Ru₅Ti₃ in Cmmm, orthorhombic was studied in MACE-MPA-0 (machine-learned potential) (remark: without LO-TO splitting), where its highest Γ-point phonon frequency equals 258 cm^-1. Within PET-OMAD-S (machine-learned potential), molybdenum diarsenide in C2/m, monoclinic (ε_biax = +3.6% in the (001) plane) is found to have a V/N of 17.3 Å³ per atom. Experiment gives unstrained MoAs2 (C2) a volume of 16.77 Å³/atom (diffraction). Pb₂Zn₂KRb₃ in Pm, monoclinic (ε_biax = -0.75% in the (001) plane) was studied in r²SCAN, where its distance from Zn to its farthest first-shell neighbor equals 2.659 Å and its (001) out-of-plane strain equals 0.951 %. Within GGA-PBEsol, MoNi3 in Pmmn (+1.2% biaxial strain in the (010) plane) is found to have a V/N of 11.6 Å³ per atom. As measured, unstrained MoNi3 (Pmmn) has a volume of 11.90 Å³/atom (diffraction). PbTeWO6 in P3 was studied in WC, where its V/N equals 14.9 Å³ per atom. Within HSE, KBrF6 in R-3m is found to have a computed band gap Eg of 4.92 eV. HgPbBeSe₃ in Cm, monoclinic (constrained to the BeCdHgSe₃ lattice) was studied in B3LYP, where its computed band gap Eg equals 1.92 eV. tetragonal beta-bismuth oxide (ε_biax = +1% in the (001) plane) was studied in GGA-PBEsol, where its computed band gap Eg equals 1.41 eV. As measured, unstrained Bi2O3 (β, P-421c) has a band gap of 2.58 eV (indirect). Within CHGNet 0.3.0 (machine-learned potential), CuMn2IO6 in R3 is found to have a lowest ω_opt(Γ) (< 0 if imaginary) of 72.17 cm^-1. Within r²SCAN+rVV10, Sn₃GaNb₂ in Fdd2, orthorhombic is found to have a density of states N(E) averaged over approximately EF ± 0.4 eV of 0.489 states/eV per atom. Within rVV10, C₆H₁₁NO₂ in Pna2₁, orthorhombic (pressure: 2 GPa) is found to have a directional harmonic mean hole mass ⟨1/mh*⟩⁻¹ of 2.003 m_e. Sc₂RuBi₃O₉ in P3̄m1, trigonal was studied in SevenNet-l3i5 (machine-learned potential) (remark: without LO-TO splitting), where its highest Γ-point phonon frequency equals 828 cm^-1. Within r²SCAN+SOC, MnPt₅ in P4/mmm, tetragonal (remark: not the ground state) is found to have a density of states N(E) averaged over approximately EF ± 0.2 eV of 1.042 states/eV per atom, a maximum local spin moment of 3.979 μB and a largest absolute orbital contribution to an atom's magnetic moment of 0.026 μB. Na₂H₄InO₄F in P4/nmm, tetragonal was studied in GGA-PBEsol, where its electron effective mass m* equals 0.53 m_e. SnIr₇ in Fm3̄m, cubic was studied in SevenNet-0 (machine-learned potential), where its V/N equals 15.2 Å³ per atom. Bi₃AgS₅ in C2/m, monoclinic (ε_biax = -1.5% in the (100) plane) was studied in r²SCAN, where its V/N equals 24.7 Å³ per atom. Experimentally, unstrained Bi3AgS5 (C2/m) has a volume of 24.56 Å³/atom (293 K, diffraction). Within r²SCAN+SOC, AlAg₇ in Fmmm, orthorhombic is found to have a density of states N(E) averaged over approximately EF ± 0.2 eV of 0.271 states/eV per atom. Within HISS, NiY₅Se₄ in I4/m, tetragonal (ε_biax = +1.6% in the (001) plane) is found to have a density of states N(E) averaged over approximately EF ± 0.2 eV of 0.580 states/eV per atom, an energy relative to the unstrained structure of 6.010 meV per atom and a mean in-plane stress (negative in compression) of 2.356 GPa. SnSc₄C₂Se in P6̄m2, hexagonal was studied in PET-OMat-S (machine-learned potential) (remark: without LO-TO splitting), where its highest Γ-point phonon frequency equals 537 cm^-1. Sr₅N₂Se₂ in C2/m, monoclinic (ε_biax = +1.5% in the (001) plane) was studied in GGA-PBEsol, where its directional harmonic mean hole mass ⟨1/mh*⟩⁻¹ equals 1.441 m_e, its energy relative to the unstrained structure equals 3.467 meV per atom and its mean in-plane stress (negative in compression) equals 1.454 GPa. Within GGA-PBEsol, lithium orthovanadate in I4̄2m, tetragonal is found to have a bulk modulus of 69 GPa. Within GGA-PBEsol, Si₅C in Fmmm, orthorhombic is found to have a density of states N(E) averaged over approximately EF ± 0.4 eV of 0.164 states/eV per atom. Within r²SCAN, La₄Mg₃Ge in P4/mmm, tetragonal (ε_biax = +1.5% in the (110) plane) is found to have a (110) out-of-plane strain of -0.817 %. Ba2SeH2 in I4/mmm (+1.6% uniaxial strain along [100], other dimensions held) was studied in vdW-DF3-opt2, where its computed band gap Eg equals 1.95 eV.